At the PET-OMAD-S (machine-learned potential) level, Cu1 Ir1 (Pmmn) (remark: without LO-TO splitting) shows a highest optical phonon frequency at Γ of 226 1/cm. At the DFT-LDA level, Pd2 Si2 Zr1 (I4/mmm) (remark: without LO-TO splitting) shows a highest optical phonon frequency at Γ of 539 1/cm. At the r2SCAN meta-GGA level, Nb1 W3 (Pm-3m) (remark: without LO-TO splitting) shows a highest optical phonon frequency at Γ of 229 1/cm. According to r2SCAN meta-GGA, Cu1 Sc1 (Pm-3m) (keeping the YCu lattice) (remark: without LO-TO splitting) has a highest optical phonon frequency at Γ of 120 1/cm. At the GGA-PBEsol level, alpha-B (at p = 7.5 GPa) (remark: without LO-TO splitting) shows a highest optical phonon frequency at Γ of 1226 1/cm. According to PET-OMAD-S (machine-learned potential), CaCu5-type YCu5 (P6/mmm) (remark: without LO-TO splitting) has a highest optical phonon frequency at Γ of 271 1/cm. According to DFT-LDA, A15 V3Ir (Pm-3n) (remark: without LO-TO splitting) has a highest optical phonon frequency at Γ of 337 1/cm. At the GGA-PBEsol level, SrPd2P2 (I4/mmm) (remark: without LO-TO splitting) shows a highest optical phonon frequency at Γ of 371 1/cm. According to PET-OMAD-S (machine-learned potential), hexagonal ReB2 (P6_3/mmc) (remark: without LO-TO splitting) has a highest optical phonon frequency at Γ of 766 1/cm. According to GGA-PBEsol, InAl2As3 (P3m1) (remark: without LO-TO splitting) has a highest optical phonon frequency at Γ of 363 1/cm. At the GGA-PBEsol level, N2 Ta1 V1 (P-6m2) (remark: without LO-TO splitting) shows a highest optical phonon frequency at Γ of 652 1/cm. According to PET-OMAD-S (machine-learned potential), Hg1 Se1 Te2 Zn2 (I-4m2) (remark: without LO-TO splitting) has a highest optical phonon frequency at Γ of 191 1/cm. According to GGA-PBEsol, α-Ti ((0001) in-plane biaxial strain of -0.8%) (remark: without LO-TO splitting) has a highest optical phonon frequency at Γ of 191 1/cm. At the PET-OMAD-S (machine-learned potential) level, rock-salt KBr (Fm-3m) (remark: without LO-TO splitting) shows a highest optical phonon frequency at Γ of 109 1/cm. Experiment gives KBr (Fm-3m) a highest zone-centre phonon of 115 cm⁻¹ (film, far-infrared transmission). According to r2SCAN meta-GGA, Al2 Cu1 Rh1 (P3m1) (remark: without LO-TO splitting) has a highest optical phonon frequency at Γ of 377 1/cm. According to PET-MAD-S 1.6 (machine-learned potential), N2 Nb1 Ti1 (P-3m1) (remark: without LO-TO splitting) has a highest optical phonon frequency at Γ of 695 1/cm. At the GGA-PBEsol level, C1 Ta1 W1 (P3m1) (remark: without LO-TO splitting) shows a highest optical phonon frequency at Γ of 682 1/cm. According to GGA-PBEsol, PbSb2O6-type CaSb2O6 (P-31m) (remark: without LO-TO splitting) has a highest optical phonon frequency at Γ of 647 1/cm. According to GGA-PBEsol, Al1 C1 N1 Ti1 (R3m) (remark: without LO-TO splitting) has a highest optical phonon frequency at Γ of 735 1/cm. At the PET-MAD-S 1.6 (machine-learned potential) level, Al2 As1 Ga1 P2 (I-4m2) (remark: without LO-TO splitting) shows a highest optical phonon frequency at Γ of 445 1/cm. According to PET-OMat-S (machine-learned potential), InGaN2 (P-4m2) (remark: without LO-TO splitting) has a highest optical phonon frequency at Γ of 589 1/cm. According to GGA-PBEsol, C2 Ta1 Zr1 (P4/mmm) (remark: without LO-TO splitting) has a highest optical phonon frequency at Γ of 640 1/cm. At the GGA-PBEsol level, F1 Sb1 Sr1 Zn1 (P4/nmm) (remark: without LO-TO splitting) shows a highest optical phonon frequency at Γ of 259 1/cm. At the GGA-PBEsol level, AlBNAs (R3m) (remark: without LO-TO splitting) shows a highest optical phonon frequency at Γ of 868 1/cm.